DFT results

Compound	Space group	System	Theory	Remark	Result	measured
Ge$_{5}$Si	Imm2, orthorhombic	-2% uniaxial strain along [100]	GFN1-xTB (tight binding)	-	wavenumber of the lowest-lying optical phonon at the Brillouin zone centre (negative if imaginary) 64.36 cm^-1	-
HfMoS4	P-6m2	-	PBE+D3(BJ)	doubtful	DOS near E$_{F}$ (about ±0.2 eV) 0.140 states/eV per atom	-
Cu2PbGeS4	I-4	+2.4% biaxial strain in the (001) plane, other dimensions held	DFT (PBEsol)	-	directionally averaged hole effective mass (harmonic mean) 0.847 m0; strain-induced change in total energy 10.14 meV per atom; direction-averaged in-plane stress σ$_{ip}$ (positive for tension) 3.024 GPa	-
CrI3	R-3	-	rVV10	-	largest atomic spin magnetic moment 2.927 μ_B	ordered moment = 3 μB (for Cr, 4 K, neutron powder diffraction)